1. Rb₂LiScH₆ (Fm3̄m): HSE06 (remark: without LO-TO splitting) top zone-centre optical mode 1342 cm-1
2. ZnSnP₁₄ (Pnma), -1.5% strain applied along the [010] axis: PBEsol (remark: without LO-TO splitting) top zone-centre optical mode 477 cm-1
3. SrZnC₂O₆ (R3̄): PBEsol (remark: without LO-TO splitting) top zone-centre optical mode 1403 cm-1
4. Ag₂NiAu₉ (C2/m): EAM (force field) (remark: without LO-TO splitting) top zone-centre optical mode 153 cm-1
5. Sr₂CdGeN (P2₁/m): PBEsol (remark: without LO-TO splitting) top zone-centre optical mode 474 cm-1
6. MgGeO3 (Pbca): CAM-B3LYP (remark: without LO-TO splitting) top zone-centre optical mode 939 cm-1; vs expt.: highest zone-centre phonon 903 cm⁻¹ (powder, micro-Raman spectroscopy)
7. InCu₂Sb (P4/mmm): PBEsol (remark: without LO-TO splitting) top zone-centre optical mode 177 cm-1
8. monoclinic carbon tetrabromide: rVV10 (remark: without LO-TO splitting) top zone-centre optical mode 604 cm-1